Calculated properties

Crystal	Symmetry	Case	Method	Result	lab value
La3Rh2In2Ga	#38	-	HSEsol	density of states N(E) averaged over approximately EF ± 0.4 eV 0.579 states/eV per atom; formation energy referenced to the P-62m phases of La3Rh2In3 and La3Rh2Ga3 -2.050 meV/atom	-
CsKCuBrCl6	#119	-	TM	average volume per atom 28 Å^3/atom	-
Cr8N (100)	#136	16.5 Å thick film	GGA-PBEsol	theoretical band gap Eg 0.0 eV	-
NbMoPt2Al4	Pmm2	neutral Pt vacancy (next to 6 Al, 2 Mo, 2 Nb and 2 Pt), 32-atom cell	r2SCAN meta-GGA	density of states N(E) averaged over approximately EF ± 0.4 eV 0.511 states/eV per atom	-
NiCu	#194	-	r2SCAN meta-GGA	theoretical band gap Eg 0.0 eV	-
SnSSe	#156	neutral S_{Sn} (site 3 of 4), 36-atom host supercell	HSE06+D3(BJ)	theoretical largest energy gap near the Fermi level 1.366 eV; theoretical gap between the highest occupied and lowest unoccupied levels 1.366 eV	SnSSe (alloy, P-3m1): band gap 1.59 eV (nanostructure, diffuse reflectance)
Cs2GeBr6 (110)	#225	7.5 Å thick film	HSE03	theoretical direct gap Eg,dir 2.282 eV	-
ordered FeSbSe0.75S0.25	#1	-	GGA-PBEsol	formation energy per atom -0.4 eV per atom	-
Sr9LaPd4In2	#1	short dopant–dopant distance	HSE06 hybrid DFT	density of states N(E) averaged over approximately EF ± 0.4 eV 0.491 states/eV per atom	-
BaPtBi	#187	neutral Pt_{Bi}, 24-atom host supercell	r2SCAN meta-GGA	average outward relaxation of the first-neighbor shell around the defect -0.123 Å; largest displacement magnitude among host-lattice atoms 0.128 Å	-
Fe2CoPt2Ni (110)	#99	3.7 Å thick film	mTASK	E_vac − EF 4.4 eV	-
Pt2GeBi (100)	#57	7.8 Å thick film	r2SCAN meta-GGA	average distance from each atom to its closest neighbor 2.569 Å; slab thickness between the outermost nuclei 6.207 Å; shortest interatomic distance 2.454 Å	-
ordered Mg0.5Zn0.25Cd0.25S	#8	-	PET-OMat-S (machine-learned potential)	bulk elastic modulus 57 GPa	-
LaAgOSe	#129	-	MACE-MPA-0 (machine-learned potential)	average volume per atom 20 Å^3/atom	-
TaVAl6	#123	Ge_{Al} (next to 8 Al and 4 V), with 16.7% germanium	WC	density of states N(E) averaged over approximately EF ± 0.4 eV 0.484 states/eV per atom	-
LuAg5	#12	-	SOGGA	density of states N(E) averaged over approximately EF ± 0.4 eV 0.378 states/eV per atom	-